Calculated properties

Q: What does PET-OMat-S (machine-learned potential) give for GaCl2 [Pnna] (+1.5% biaxial strain in the (001) plane)?
A: The volume is 32 Å³/atom.
Experiment gives unstrained GaCl2 (Pnna) a volume of 27.92 Å³/atom (diffraction).